* reidite (ZrSiO₄) (I4₁/a), gold dopant on a zirconium site (Au_{Zr}), 1/8 substitution: SCAN+rVV10 (remark: doubtful: it includes the strain energy of another functional's geometry) ΔE_sub 14.5 eV
* monoclinic Pd₇Fe₅ (C2/m), (100) slab, t_film = 19.8 Å: r²SCAN+rVV10 (remark: doubtful: it includes the strain energy of another functional's geometry) surface formation energy 2.5 J m-2
* tetragonal Ga₂Te₅ (I4/m), copper dopant on a tellurium site (Cu_{Te}) (4-fold site), 1/20 substitution: HSE06 ΔE_sub 0.4 eV
* tetragonal AlIr₂W (P4/mmm), (110) slab, t_film = 8.0 Å: HSE12s+SOC average DOS within approximately ±0.2 eV of the Fermi level 0.480 states/eV per atom
* rutile GeO₂ (P4₂/mnm), vanadium dopant on a germanium site, 1/8 substitution: r²SCAN total spin moment per cell 1 μ_B, largest atomic spin magnetic moment 0.873 μ_B
* LaTaO4 (Cmc21): GAM calculated smallest direct gap 3.337 eV
* Ca2SnTe3 (P-3m1): LDA calculated smallest direct gap 1.187 eV
* tetragonal Al₂Ag₅ (I4/mmm), (110) slab, t_film = 8.7 Å: HSEsol (remark: doubtful) vacuum work function 4.4 eV
* Co4Fe3Ni (P-4m2): PBEsol lattice constant a 3.453 Å, lattice constant c 7.205 Å, calculated density 8.931 g/cm^3, ⟨dNN⟩ 2.441 Å, average nearest-neighbor distance around Fe (CN = 12) 2.485 Å
* GeSiS3 (P21/c), sheet, 1 layer: HSE06 calculated band-gap energy 3.3 eV
* tetragonal CoHfSi (P4/nmm), neutral silicon self-interstitial (Siᵢ), 24-atom supercell: HSE06 average DOS within approximately ±0.4 eV of the Fermi level 0.356 states/eV per atom
* tetragonal Sn₄Au₅Cu (I4): PBEsol compression modulus 100 GPa
* rhombohedral AgK₂Fr₃SbP (R3m): PET-MAD-S 1.6 (machine-learned potential) E_form -0.4 eV/atom
* tetragonal LaVO4 (I41/amd): HISS calculated widest band gap in the vicinity of the Fermi level 5.433 eV, calculated HOMO-LUMO energy gap ΔEHL 5.433 eV; vs expt.: LaVO4 (monoclinic monazite, P21/c): band gap = 3.5 eV (powder)
* tetragonal ordered LaPt₂Ga₀.₅Al₁.₅ (P-4m2): r²SCAN average DOS within approximately ±0.4 eV of the Fermi level 0.652 states/eV per atom
* Ba2Mg2Sb2O (P63/mmc), neutral Sb vacancy, 42-atom cell: PBEsol (remark: doubtful) calculated widest band gap in the vicinity of the Fermi level 0.632 eV
* tetragonal MgC₂ (P4₂/mnm), niobium dopant on a magnesium site (Nb_{Mg}), 1/16 substitution: PBEsol total spin moment per cell 1 μ_B
* monoclinic Zn₃Be₅Na₂P₆ (Cm): MACE-MPA-0 (machine-learned potential) vt (polycrystal) 2.966 km/s, θD^el 390.8 K
* CaNbSi2O7 (C2), neutral O vacancy (site 2 of 4), 33-atom cell, from the pure elements: r²SCAN defect formation enthalpy ΔHf 5.5 eV
* monoclinic Sn₃Al₂Zn₃N₈ (Pm), germanium dopant on a tin site (Ge_{Sn}) (site 1 of 3), 1/6 substitution: HSE06 ΔE_sub -1.0 eV
* Zr2FePd9 (P4/mmm): PBEsol average DOS within approximately ±0.4 eV of the Fermi level 0.495 states/eV per atom, DOS spin polarization near EF -33.32 %, largest atomic spin magnetic moment 3.450 μ_B
* YNb2O6 (C2/m), (010) surface, 5.7 Å film: r²SCAN+D3(BJ) average DOS within approximately ±0.2 eV of the Fermi level 0.264 states/eV per atom
* monoclinic V₂Cu₂MgO₈ (C2/m): HSE03 (remark: not the ground state) largest atomic spin magnetic moment 0.724 μ_B
* monoclinic Sn₄Ge₂S₃Te₃ (Pm), bismuth dopant on a tellurium site (Bi_{Te}) (next to 6 Sn), 1/6 substitution: r²SCAN lattice constant a 7.163 Å, lattice parameter b 4.146 Å, lattice constant c 11.24 Å, mean dopant–neighbour distance over the 6 closest atoms 3.129 Å, relative change in volume per atom -0.535 %